First-principles data

C₅H₄F₂OS₂ (space group C2/c, No. 15), +1% equibiaxial strain in (100) by RS-DDH → calculated minimum direct band gap 6.408 eV
C₂H₆N₁₀O₂ (space group P1̄, No. 2) by DD-r²SCANH → calculated minimum direct band gap 6.493 eV
Al₄Ga₂As₃Sb₃ (space group P3m1, No. 156) by GW (G0W0@HSE06) → calculated minimum direct band gap 0.959 eV
perovskite cadmium titanate (space group Pnma, No. 62), -0.8% strain applied along the [001] axis by GW (G0W0@PBE) → calculated minimum direct band gap 3.673 eV, median optical transition energy 6.915 eV; vs experiment: unstrained CdTiO3 (Pnma): band gap 2.8 eV (powder, diffuse reflectance)
HgCu₂SiS₄ (space group I4̄2m, No. 121), 4 GPa by OFR2 → calculated minimum direct band gap 0.629 eV
AgLiSc₂Se₄ (space group Ima2, No. 46) by HSE06 → calculated minimum direct band gap 1.551 eV, hole effective mass (harmonic mean over directions) 0.588 m_e
Rb2AgLaCl6 (space group Fm-3m), +0.75% biaxial strain in the (110) plane by HSE06@PBE → calculated minimum direct band gap 5.536 eV
GaHg₂AuSe₃S (space group Cm, No. 8) by HSE06 → calculated minimum direct band gap 0.484 eV
NbSn₂AlO₆ (space group Amm2, No. 38) by r2SCAN → calculated minimum direct band gap 1.845 eV
BaSrSn2Br12 (space group R-3m) by PBEsol0 → calculated minimum direct band gap 2.998 eV
Zn₂CaCs₂S₄ (space group C2/m, No. 12) by LDA → calculated minimum direct band gap 2.736 eV
CuScBaS₃ (space group Cmcm, No. 63) by HSE06 → calculated minimum direct band gap 2.026 eV; vs experiment: band gap 2.06 eV (powder, diffuse reflection spectroscopy)
La₂C₂As₄ClF (space group Pm, No. 6) by r²SCANh → calculated minimum direct band gap 1.517 eV
LaSr₂O₃F (space group P4/nmm, No. 129) by HSE06 → calculated minimum direct band gap 3.178 eV
InHF₂ (space group P6₃/mmc, No. 194) by r2SCAN → calculated minimum direct band gap 3.351 eV
ordered Bi₂S₁.₅Te₁.₅ (space group Cm, No. 8), -1.5% equibiaxial strain in (0001) by LDA → calculated minimum direct band gap 0.444 eV; vs experiment: unstrained Bi2S1.5Te1.5 (alloy, R-3m): band gap 0.2 eV (ARPES at 10-80 K)
Ba2Cd2AsSbF2 (space group P4mm), on the lattice of Ba2Zn2AsSbF2 by HSE06 → calculated minimum direct band gap 1.368 eV
C6H10S2 (space group P21/c) by HISS → calculated minimum direct band gap 5.318 eV, hole effective mass (harmonic mean over directions) 1.458 m_e
Ag3Hg2F7 (space group I4/mmm), at 16 GPa by HSE06 → calculated minimum direct band gap 1.490 eV
C6H18F2N2Pd (space group C2/m) by HSE06 → calculated minimum direct band gap 4.354 eV
ordered In₀.₂₅Ga₀.₇₅N (space group R3m, No. 160), +1.5% [0001]/[11̄00] shear strain by PBEsol → calculated minimum direct band gap 0.548 eV; vs experiment: In0.25Ga0.75N (alloy, P63mc): band gap 2.55 eV (film, 105 nm, 295 K, optical transmission)
krypton (space group Fm3̄m, No. 225) by vdW-DF3-opt1 → calculated minimum direct band gap 7.054 eV; vs experiment: Kr (solid, Fm-3m): band gap 11.7 eV (20 K, optical absorption)
carbon diselenide (space group Cmce, No. 64), 0.5 GPa by HSE06+D3 → calculated minimum direct band gap 3.010 eV, G_VRH 2.45 GPa, VRH Young's modulus 6.54 GPa, Poisson's ratio (Voigt–Reuss–Hill average) 0.333
Ba2BiTaO6 (space group R-3), at 6 GPa by revTPSS → calculated minimum direct band gap 2.431 eV; vs experiment: Ba2BiTaO6 (R-3): band gap 3.2 eV (film, 40 nm, optical absorption)
3R-Lu₂CCl₂, 2 GPa by B1WC → calculated minimum direct band gap 1.938 eV
Cd₅Mg₂STe₆ (space group Cm, No. 8), ε = +2% along [010], all other strain components zero by r2SCAN → calculated minimum direct band gap 1.395 eV
Sn₂Ni₂NbY (space group R3m, No. 160) by GW (G0W0@PBE) → calculated minimum direct band gap 1.167 eV
aluminum selenide (space group C2/c, No. 15) by r2SCAN → calculated minimum direct band gap 0.911 eV; vs experiment: Al2Se3 (defect wurtzite, P63mc): band gap 3.1 eV (300 K)
zinc-blende MgSe (space group F-43m), +3% biaxial strain in the (001) plane, other dimensions held by mBJ → calculated minimum direct band gap 3.702 eV; vs experiment: unstrained MgSe (zincblende, F-43m): band gap 4.0 eV
zinc blende cadmium oxide by HSE06 → calculated minimum direct band gap 0.994 eV, energy difference ΔE with respect to the wurtzite phase 15.28 meV atom⁻¹; vs experiment: CdO (cubic, Fm-3m): smallest direct gap 2.27 eV
Sr₂P₂O₅ (space group Immm, No. 71) by r²SCANh → calculated minimum direct band gap 1.365 eV
KNaBeGeCl6 (space group R3) by DD-r²SCANH → calculated minimum direct band gap 7.221 eV